First-principles data

Co4Ni2Al5In in I4/mmm; r2SCAN meta-GGA; volume: 12.0 Å³/atom
SbInSe3 in P2_1/m, in the SbInS3 lattice; HSE03; calculated smallest direct gap: 1.126 eV; vs measured: unstrained SbInSe3 (Pnma): band gap 0.92 eV (optical measurement)
Na2YBiTe3Se in Pm, biaxially strained by +2% in the (010) plane; r2SCAN meta-GGA (remark: without LO-TO splitting); top optical phonon: 182 cm-1
TaZrC2 in Pmmn, on the lattice of TaNbC2; rSCAN; density of states within about 0.2 eV of the Fermi level: 0.246 states/eV per atom
CsNdO2 in R-3m; DFT (PBEsol) (remark: doubtful: the run may have ended in a false, metastable or unconverged electronic or spin state; without LO-TO splitting); top optical phonon: 418 cm-1
VMg3Se4 in P-43m; vdW-DF-cx; volume: 27.8 Å³/atom
In4AsPSb2 in I-4, -1% uniaxial strain along [001]; DFT-LDA; volume: 29.6 Å³/atom
Cs2Ag2TiSe4 in C222; r2SCAN meta-GGA (remark: without LO-TO splitting); top optical phonon: 326 cm-1
Ti2Nb4CN5 in P3m1; r2SCAN meta-GGA; energy of formation: -1.24 eV/atom
Zr2WS6 in C2/m; r²SCAN+rVV10 (remark: doubtful: the cells may be in different spin or electronic states, so their differences needn't come from the stated change); mean distance to the nearest neighbour: 2.485 Å; mean distance from the W site to its 6 nearest neighbours: 2.449 Å
Co2Pt2NiAl in P4mm; EAM (force field) (remark: doubtful: it relaxed to a cell whose proportions differ from the given one's by over 8%); bulk modulus: 151 GPa
Sc2Rh6B in Fm-3m; DFT (PBEsol); volume: 13.8 Å³/atom
Ag2HgSiS4 in Pmn2_1; TASK; hole mass (harmonic mean over directions): 0.906 m_e
Ti5Au in Cmmm; PET-MAD-S 1.6 (machine-learned potential); volume: 17.0 Å³/atom
TiMoSi in P4/nmm; DFT (PBEsol) (remark: doubtful: the cell is unstable against strain in DFT); elastic constant C11: 193.0 GPa; elastic constant C12: 254.1 GPa; elastic constant C13: 96.88 GPa; elastic constant C33: 385.8 GPa; elastic constant C44: 66.68 GPa
TiTaNb2W4 in C2/m; rev-vdW-DF2; density of states within about 0.2 eV of the Fermi level: 0.994 states/eV per atom
Hg2Be4S3Se3 in P3m1; r2SCAN meta-GGA; volume: 19.3 Å³/atom
CdHg2Zn2Se5 in I-4m2, biaxially strained by +1% in the (001) plane; Stillinger-Weber (force field) (remark: without LO-TO splitting); top optical phonon: 316 cm-1
PtSi2 in Pnnm; DFT (PBEsol) (remark: without LO-TO splitting); top optical phonon: 453 cm-1
In2PbCl6 in R3; DFT (PBEsol); hole mass (harmonic mean over directions): 2.325 m_e; shear modulus (Hill average): 4.02 GPa; Young's modulus (Hill average): 10.53 GPa; elastic constant C11: 12.46 GPa; elastic constant C12: 7.02 GPa
Sc6Ga2O in Fm-3m; r2SCAN meta-GGA; density of states within about 0.2 eV of the Fermi level: 1.039 states/eV per atom
Zr3TiAg4In4 in P-43m; HSE06 hybrid DFT; calculated band gap: 0.15 eV
ZrCoGe2Si2 in R3m; SevenNet-l3i5 (machine-learned potential); bulk modulus: 126 GPa
Sn2AlNbO6 in Pmm2; DFT (PBEsol) (remark: doubtful: it relaxed to a cell whose proportions differ from the given one's by over 8%); hole mass (harmonic mean over directions): 0.432 m_e